DFT results

Formula, Symmetry, Case, experimental value, Method, Remark, Result
Al2BP3, P3m1, at 4.5 GPa, -, DFT-PBEsol, without LO-TO splitting, ω_max(Γ) 725 cm^-1
InAl2P2N, P3m1, -, -, hybrid DFT (HSE06), doubtful: it includes the strain energy of another functional's geometry, E_form -0.50 eV atom⁻¹
MgHf2Au3, P4/mmm, at a pressure of 2.5 GPa, -, hybrid DFT (HSE06), -, lowest q = 0 optical phonon frequency ν_opt (minus sign if imaginary) 52.85 cm^-1
ZrTi2CuGa2, I4/mmm, -, -, DFT (r2SCAN), -, mass density 6.742 g/cm^3; nearest-neighbor distance averaged over all atoms 2.775 Å; lattice constant a 4.075 Å; c-axis lattice parameter 23.13 Å; average nearest-neighbor distance at the 12-coordinate Ga site 2.844 Å
Fe2Ni, Fd-3m, -, -, hybrid DFT (HSE06), doubtful, V/N 12.5 Å^3/atom
Cs2AgSbCl6 double perovskite, Fm-3m, -, -, DFT-PBEsol, -, lowest q = 0 optical phonon frequency ν_opt (minus sign if imaginary) 18.62 cm^-1
Pd2AgZn6, P-62m, -, -, hybrid DFT (HSE06), -, calculated E_gap 0.00 eV
CsSrH2F, P4/mmm, at a pressure of 1 GPa, -, hybrid DFT (HSE06), -, calculated direct band gap 3.735 eV
TiMoN2, Amm2, -, -, HISS, -, calculated E_gap 0.00 eV
Ac4N2Te3, C2/m, -, -, DFT-PBEsol, -, V/N 30.6 Å^3/atom
CuGaSSe, I212121, -, "CuGaSSe (I-42d): optical gap = 1.92 eV (temperature not clearly stated, probably 77 K, absorption)", PBEsol+D3(BJ), -, calculated E_gap 0.42 eV
TiN, Pm-3m, -, TiN (Fm-3m): volume = 9.49 Å³/atom (diffraction), DFT (LDA), -, V/N 11.1 Å^3/atom